compound, symmetry, system, observed, theory, remark, result
HfSi2N4, P21/m, -, -, PBEsol, doubtful, me* 0.95 m0
WGeC2, P3m1, -, -, PET-OMat-S (machine-learned potential), -, compression modulus 186 GPa
WC-type NbN, P-6m2, -, -, SCAN, -, DOS at the Fermi level 0.089 states/eV per atom
Sr3Ru2O7, I4/mmm, "-2.25% uniaxial strain along [110], other dimensions held", -, SevenNet-l3i5 (machine-learned potential), -, ΔE vs. the undeformed cell 4.031 meV per atom; uniaxial normal stress (compression negative) -4.239 GPa
hafnium manganese iron germanide HfMn3Fe3Ge6, P2, "ε_[100] = +1%, uniaxial", -, PBEsol, -, lattice parameter a 5.017 Å; unit cell dimension b 7.964 Å; c 4.988 Å; density ρ 9.093 g/cm3; mean nearest-neighbour distance 2.487 Å; minimum first-shell distance around Ge 2.449 Å
YS, Fm-3m, on the lattice of YSe, -, LDA, without LO-TO splitting, maximum zone-center phonon frequency (no LO-TO splitting) 238 cm^-1
YIn2AlO6, R3, -, -, AM05, -, me* 0.31 m0
Bi2RuFeO6, R3, -, -, HSE06, doubtful, maximum local spin moment 4.151 μ_B
antifluorite dipotassium monosulfide, -, -, -, PBEsol0, -, calculated minimum direct band gap 4.062 eV
hafnium titanium sulfide HfTiS4, P-3m1, -, -, rev-vdW-DF2, -, wavenumber of the lowest-lying optical phonon at the Brillouin zone centre (negative if imaginary) 32.77 cm^-1
KLiTaNbO6, R3, -, -, PBE, -, me* 1.18 m0
rubidium silver selenide RbAgSe, I4/mmm, -, -, PBE, -, formation enthalpy -0.69 eV atom⁻¹
indium gallium nitride InGaN2, P-4m2, ε_biax = -0.5% in the (001) plane, -, LDA, -, wavenumber of the lowest-lying optical phonon at the Brillouin zone centre (negative if imaginary) 145.4 cm^-1
vanadium gallium nitride V2GaN, P63/mmc, +2% axial strain along [0001] at fixed cross-section, -, PBE, -, electronic density of states near the Fermi level (within about 0.2 eV) 0.809 states/eV per atom; ΔE vs. the undeformed cell 4.209 meV per atom; uniaxial normal stress (compression negative) 5.623 GPa
InTe, P63/mmc, -1.2% biaxial strain in the (0001) plane, "InTe (P63/mmc): band gap = 1.8 eV (film, 2 layers, scanning tunnelling spectroscopy)", r²SCAN+rVV10, -, calculated minimum direct band gap 0.919 eV
In3P2As, P3m1, ε_biax = +1% in the (0001) plane, -, r²SCAN, -, calculated electronic band gap 0.80 eV